Within HSE06, Mn2GeSe4 (I-42m) (-1.6% uniaxial strain along [001]) is found to have a calculated band gap of 2.04 eV.
TiCo4Cu (F-43m, #216) was studied in r2SCAN (remark: doubtful), where its energy of formation equals -0.09 eV per atom.
Sc2TiO5 (Cmcm, #63) (biaxial ε∥ = +1.6%, (001) plane) was studied in HSE06, where its calculated smallest direct gap equals 4.861 eV.
Within rev-vdW-DF2, YNi4Si6 (I-42m, #121) (remark: doubtful: it includes the strain energy of another functional's geometry) is found to have an energy of formation of -0.44 eV per atom.
In6AlAs6P (R3m, #160) (biaxial ε∥ = -2%, (0001) plane) was studied in PBEsol, where its volume equals 26.3 Å³ per atom.
Fe2Rh3Ge (P-3m1, #164) was studied in SevenNet-l3i5 (machine-learned potential) (remark: without LO-TO splitting), where its top optical phonon equals 232 cm⁻¹.
Within r2SCAN, Ca5MnSe6 (C2/m) is found to have a largest spin moment on one atom of 4.499 μB.
Within PBEsol, Ag3AsSe3 (R3c, #161) is found to have an energy of formation of -0.04 eV per atom. When it is measured, the formation enthalpy is -101.8 kJ/mol, or -0.1507 eV/atom (powder, 298 K, EMF with solid electrolyte).
Ti2Mo2AgCu5 (P4mm, #99) was studied in r2SCAN+rVV10 (remark: doubtful: it includes the strain energy of another functional's geometry), where its energy of formation equals 0.08 eV per atom.
Within GLLB-SC, PbCdSe2 (I-42d, #122) (remark: doubtful) is found to have a mean electron mass of 0.52 electron masses.
Within PBEsol, Ti2Zr2O (P4/mmm) (on the lattice of Hf2Zr2O) is found to have a density of states within about 0.2 eV of the Fermi level of 0.968 states/eV per atom, a shear modulus (Hill average) of 56.88 GPa, a Young's modulus (Hill average) of 142.3 GPa, an elastic constant C11 of 185.5 GPa, an elastic constant C12 of 70.30 GPa and an elastic constant C13 of 66.82 GPa.
BaSbAs2 (C2/m) was studied in PET-OMAD-S (machine-learned potential), where its volume equals 28.9 Å³ per atom.
Sr2CrTaO6 (P4/mcc, #124) was studied in evGW0@r2SCAN (remark: not the ground state), where its calculated band gap equals 2.93 eV.
Within r2SCAN, Sc5TiRu8In2 (P2/m, #10) is found to have a density of states within about 0.4 eV of the Fermi level of 0.760 states/eV per atom, a shear modulus (Hill average) of 73.50 GPa, a Young's modulus (Hill average) of 192.3 GPa, a Poisson's ratio (Hill average) of 0.308, a longitudinal speed of sound in a polycrystal of 5.595 km/s and a transverse speed of sound in a polycrystal of 2.945 km/s.
Within PET-OMat-S (machine-learned potential), SrCoAl2 (P21/m, #11) is found to have a bulk modulus of 50 GPa.
Ti6CoPt (I4/mmm, #139) (+2% (001) biaxial strain, out-of-plane dimension fixed) was studied in r2SCAN, where its mean distance to the nearest neighbour equals 2.726 Å, its shortest distance from Co to its first shell of neighbours equals 2.690 Å and its longest distance from Co to its first shell of neighbours equals 2.690 Å.